Simulation summary

r²SCAN run on SrAu2InSn intermetallic in Imm2, #44 finished: volume = 25 Å³/atom
Stillinger-Weber (force field) run on Cd4Hg2S4TeSe in P1, #1 finished: volume = 27 Å³/atom
rVV10 run on tin monoxide in Pmn2_1, #31, biaxially strained by -2% in the (001) plane finished: volume = 20 Å³/atom; vs measured: unstrained SnO (P4/nmm): volume 17.48 Å³/atom (diffraction)
optB88-vdW run on TiNbCN in P-3m1, #164 finished: volume = 11 Å³/atom
mBEEF run on ZrIrCuAl intermetallic in F-43m, #216 finished: volume = 15 Å³/atom
SevenNet-0+D3(BJ) (machine-learned potential) run on InS in R-3m finished: volume = 26 Å³/atom; vs measured: InS (Pnnm): volume 23.29 Å³/atom (diffraction)
HSE06 run on Sn6Si3Ge in R3m, -1% uniaxial strain along [11-20] finished: volume = 29 Å³/atom
revTPSS run on LiAgB2Te4 in I-4, #82 finished: volume = 23 Å³/atom
HSE06+D3(BJ) run on K2ThBr6 (potassium thorium bromide) in P-31m, #162, [11-20] axis strained uniaxially by +1% finished: volume = 38 Å³/atom
LDA run on Al2B2AsP3 in Pm finished: volume = 16 Å³/atom
r2SCAN+D3(BJ)-ATM run on Ti3RuAg4 in P4/mmm finished: volume = 16 Å³/atom
PBEsol run on Hf3ZrN (hafnium zirconium nitride) in Pm-3m, #221 finished: volume = 18 Å³/atom
PBEsol run on Ir3Pd3Ge2Si in P-6, #174 finished: volume = 15 Å³/atom
LDA run on ZrNiCuSi2 (zirconium nickel copper silicide) in I-4m2, #119, [100] axis strained uniaxially by -1.2% finished: volume = 13 Å³/atom
HSE06+D3(BJ) run on rubidium hexachlorozirconate in R-3, #148, biaxially strained by +1.2% in the (11-20) plane finished: volume = 28 Å³/atom; vs measured: unstrained Rb2ZrCl6 (Fm-3m): volume 29.29 Å³/atom (diffraction)
PET-OMat-S (machine-learned potential) run on Ni2GaAl intermetallic in Fm-3m, #225 finished: volume = 12 Å³/atom